compound  space group  case  method  remark  result  lab value
ordered In0.25Ga0.75Sb  #115  P-4m2 order  DFT (PBEsol)  -  volume 30.0 Å³ per atom  -
NbSSe  #187  +3% uniaxial strain along [0001], other dimensions held  DFT-LDA  -  energy relative to the unstrained cell 3.406 meV/atom; uniaxial stress, positive in tension 1.605 GPa  -
Pb2Hg3S5  #119  -1% biaxial strain in the (001) plane  DFT (PBEsol)  -  energy relative to the unstrained cell 0.524 meV/atom; mean in-plane stress, positive in tension -0.282 GPa  -
LaYAl2O6  #44  +5.4% shear strain between [001] and [100]  PET-OMAD-S (machine-learned potential)  -  energy relative to the unstrained cell 7.345 meV/atom; shear stress 4.179 GPa  -
nickel(II) selenide  -  2D form  DFT (PBEsol)  -  work function 4.55 eV  -
thallium gallium telluride  #123  -  DFT (PBEsol)  -  formation energy -0.02 eV per atom  -
ordered Ta0.5Nb0.5P  #187  at 4 GPa  r2SCAN meta-GGA  -  change in volume -1.944 %  -
CuSnO2  P4mm  -  DFT-LDA  -  density of states within about 0.2 eV of the Fermi level 0.410 states/eV per atom; mean Fermi velocity 3.411 10⁵ m/s  -
ordered PbS0.5Se0.5  -  2D form, -1% uniaxial strain in its plane, at right angles to a shortest lattice vector  HSE06@PBE  doubtful  ionization energy 4.71 eV  -
cubic BZO  -  at 3 GPa  HSE06 hybrid DFT  -  computed smallest direct gap 4.954 eV  BaZrO3 (cubic perovskite, Pm-3m) at ambient pressure: smallest direct gap = 4.89 eV (UV-visible transmittance)
Ga6Sb5Bi  P-4m2  -  DFT (PBE)  -  density 5.597 g/cm³; mean distance to the nearest neighbour 2.703 Å; lattice constant a 4.424 Å; lattice constant c 18.73 Å; mean distance from the Ga site to its 4 nearest neighbours 2.708 Å  -
Ta3VO10  #6  -  DFT (PBEsol)  -  volume 13.3 Å³ per atom  -
manganese dibromide  #12  -  DFT-LDA  -  largest spin moment on one atom 4.690 μB  MnBr2 (trigonal, P-3m1): ordered moment = 5 μB (for Mn, 1.35 K)
aluminum nitride  -  2D form  DFT (PBE)  -  electron affinity 2.42 eV  -
Cr2O3  R-3c  -2.25% uniaxial strain along [0001]  DFT-LDA  -  magnetic moment 0.00 μB per atom  -
NaAu2Ag2P4  P-3m1  on the lattice of NaAu2Cu2P4  DFT (PBEsol)  -  computed band gap 0.00 eV  -
tungsten disulphide  #194  -  GW (G₀W₀@PBE)  -  computed band gap 1.35 eV  band gap = 1.3 eV (single crystal, p-type)
B3NPAs  #156  -  HSE03  -  computed band gap 0.97 eV  -
rock-salt InN  Fm-3m  -  r2SCAN meta-GGA  -  volume 12.7 Å³ per atom  InN (P63mc): volume = 15.39 Å³/atom (diffraction)
scandium tantalate  #65  on the lattice of AlTaO4  HSE06 hybrid DFT  -  computed band gap 4.22 eV  -
Sr2HfTiO6  Amm2  +3% shear strain between [001] and [100]  MACE-MPA-0 (machine-learned potential)  -  energy relative to the unstrained cell 2.942 meV/atom; shear stress 2.345 GPa  -
ZrNCl  -  sheet  r2SCAN meta-GGA  -  ionization energy 6.94 eV  -
ordered In0.5Al0.5N  #8  +2.4% uniaxial strain along [010]  DFT (PBE)  -  computed smallest direct gap 1.070 eV  In0.5Al0.5N (alloy, wurtzite, P63mc): optical gap = 2.56 eV (film, sputtered on sapphire, degenerate n-type 10^20-10^21 cm-3, Burstein-Moss shifted)
Cs2SnBr3I3  #42  +1.5% shear strain between [001] and [010]  HSE06@PBE  -  computed band gap 1.07 eV  unstrained Cs2SnBr3I3 (cubic, Fm-3m): band gap = 1.43 eV
Co7Ni  #25  +0.75% biaxial strain in the (001) plane  PET-OMat-S (machine-learned potential)  -  energy relative to the unstrained cell 1.250 meV/atom; mean in-plane stress, positive in tension 2.466 GPa  -
ordered Al0.75In0.25P  #38  Ima2 order  DFT (PBE)  -  energy relative to the P-43m order 6.565 meV/atom  -
A15 Cr3Ge  -  -3% uniaxial strain along [110]  PW91  -  density of states within about 0.2 eV of the Fermi level 0.735 states/eV per atom  -
BaSrHfTiO6  Pmm2  -  DFT-LDA  -  computed smallest direct gap 2.462 eV  -
MgScGaO4  #160  -0.8% biaxial strain in the (0001) plane  DFT (PBEsol)  -  lattice constant a 3.273 Å; lattice constant c 25.24 Å; density 4.318 g/cm³; mean distance to the nearest neighbour 1.965 Å; shortest distance from Ga to its first shell of neighbours 1.890 Å; longest distance from Ga to its first shell of neighbours 1.975 Å  -
InAl3N4  Cm  -  HSE06@PBE  -  computed band gap 3.49 eV  -
SnNbGe2  #115  -  DFT (PBE)  -  density 5.262 g/cm³; mean distance to the nearest neighbour 2.593 Å; lattice constant a 4.287 Å; lattice constant c 6.128 Å; mean distance from the Nb site to its 4 nearest neighbours 2.549 Å  -
lithium metasilicate  #36  -  DFT (PBE)  -  hole mass (harmonic mean over directions) 2.402 m_e  -